Calculated properties

According to PBEsol, Ni3P (Pnma) has a cell volume per atom of 10.8 A^3/atom. When Ni3P (I-4) is measured, the volume is 10.98 Å³/atom (diffraction).
According to r2SCAN, K4NbSe4F (No. 215) has a cell volume per atom of 32.9 A^3/atom.
According to r2SCAN+rVV10, BaMg2 (No. 227) has a cell volume per atom of 33.8 A^3/atom. When BaMg2 (P63/mmc) is measured, the volume is 34.04 Å³/atom (293 K, diffraction).
At the r2SCAN+rVV10 level, Ho2Sb5 (No. 11) shows a cell volume per atom of 27.9 A^3/atom. As measured, it has a volume of 27.37 Å³/atom (diffraction).
At the HSE06 level, NaNbO2 (No. 160) shows a cell volume per atom of 10.9 A^3/atom. Measurements on NaNbO2 (P63/mmc) find a volume of 11.01 Å³/atom (diffraction).
At the r2SCAN level, Cd3Be(SCN)8 (P1) shows a cell volume per atom of 23.1 A^3/atom.
According to r2SCAN, CsHBr2 (No. 12) has a cell volume per atom of 32.8 A^3/atom.
According to r2SCAN+rVV10, RbCl5 (No. 42) has a cell volume per atom of 31.1 A^3/atom.
According to r2SCAN, CsNi3HgS2 (No. 166) has a cell volume per atom of 23.9 A^3/atom.
At the LDA level, Ba2ZnH6 (No. 225) shows a cell volume per atom of 12.7 A^3/atom.
At the r2SCAN+rVV10 level, Li2HgSiTe4 (No. 82) shows a cell volume per atom of 30.5 A^3/atom.
At the r2SCAN level, CsSCN (No. 62) shows a cell volume per atom of 26.7 A^3/atom. When it is measured, the volume is 26.31 Å³/atom (diffraction).
At the r2SCAN level, ThOs2Ge2 (No. 139) shows a cell volume per atom of 18.4 A^3/atom.
At the r2SCAN+rVV10 level, Ba4OBr3Cl3 (P63mc) shows a cell volume per atom of 31.0 A^3/atom.
According to HSE06, In2GeSiO6 (P312) has a cell volume per atom of 14.0 A^3/atom.
According to r2SCAN+rVV10, Rb4Zr3Se14 (No. 15) has a cell volume per atom of 30.6 A^3/atom. Experiment gives it a volume of 29.84 Å³/atom (153 K, diffraction).
At the r2SCAN+rVV10 level, RbTh2Se6 (Immm) shows a cell volume per atom of 30.1 A^3/atom.
According to r2SCAN+rVV10, BeBrCl (Cmmm) has a cell volume per atom of 23.2 A^3/atom.
At the r2SCAN+rVV10 level, Cu2Al3 (No. 164) shows a cell volume per atom of 14.4 A^3/atom.
According to r2SCAN, Rb6Na2Sb2S9 (P-3m1) has a cell volume per atom of 39.1 A^3/atom.
At the r2SCAN level, antifluorite K2O shows a cell volume per atom of 21.5 A^3/atom. Experimentally, it has a volume of 22.22 Å³/atom (diffraction).
At the r2SCAN+rVV10 level, Ca5Au2 (C2/c) shows a cell volume per atom of 31.2 A^3/atom. In the lab, Ca5Au2 (C2/c) shows a volume of 31.50 Å³/atom (diffraction).
At the r2SCAN level, CaNiPF (P4/nmm) shows a cell volume per atom of 14.8 A^3/atom.
At the r2SCAN+rVV10 level, La2SnSe4 (No. 24) shows a cell volume per atom of 26.8 A^3/atom.
According to r2SCAN, GdFeH6 (No. 166) has a cell volume per atom of 7.7 A^3/atom.
According to r2SCAN, Cr2Ti2CN3 (P4/mmm) has a cell volume per atom of 9.3 A^3/atom.
At the HSE06+D3 level, LiCdAl3As4 (No. 186) shows a cell volume per atom of 21.1 A^3/atom.
According to r2SCAN, TiPN3 (No. 9) has a cell volume per atom of 13.1 A^3/atom.
At the r2SCAN level, ThIrGe (No. 189) shows a cell volume per atom of 20.6 A^3/atom.
According to r2SCAN+rVV10, Ba2ZnBr3Cl3 (No. 143) has a cell volume per atom of 27.1 A^3/atom.
According to r2SCAN+rVV10, Te2Cl (No. 62) has a cell volume per atom of 31.2 A^3/atom.
At the r2SCAN level, Ba2CaBiP (P-6m2) shows a cell volume per atom of 38.0 A^3/atom.